{"formula": "ThOTe", "sg": "P4/nmm", "xc": "SevenNet-l3i5 (machine-learned potential)", "bulk elastic modulus [GPa]": 72}
{"formula": "tetragonal NbAs (niobium monoarsenide)", "sg": "I41md", "observed": "bulk modulus = 179.6 GPa (tetragonal, powder, 300 K, high-pressure XRD)", "xc": "DFT-LDA", "bulk elastic modulus [GPa]": 186}
{"formula": "tetragonal Sc3InN4", "sg": "P4/mmm", "xc": "PET-OMat-S (machine-learned potential)", "bulk elastic modulus [GPa]": 183}
{"formula": "tetragonal CoAgCu6", "sg": "P4/mmm", "xc": "SevenNet-0 (machine-learned potential)", "bulk elastic modulus [GPa]": 126}
{"formula": "trigonal Sn2C5Si", "sg": "P3m1", "xc": "PET-MAD-S 1.6 (machine-learned potential)", "bulk elastic modulus [GPa]": 155}
{"formula": "ScGa3O6", "sg": "P-3m1", "xc": "MACE-MPA-0 (machine-learned potential)", "bulk elastic modulus [GPa]": 174}
{"formula": "trigonal Al3SbAs2", "sg": "P3m1", "xc": "MACE-MPA-0 (machine-learned potential)", "bulk elastic modulus [GPa]": 67}
{"formula": "hexagonal HfCu3", "sg": "P63/mmc", "xc": "PET-OMat-S (machine-learned potential)", "bulk elastic modulus [GPa]": 129}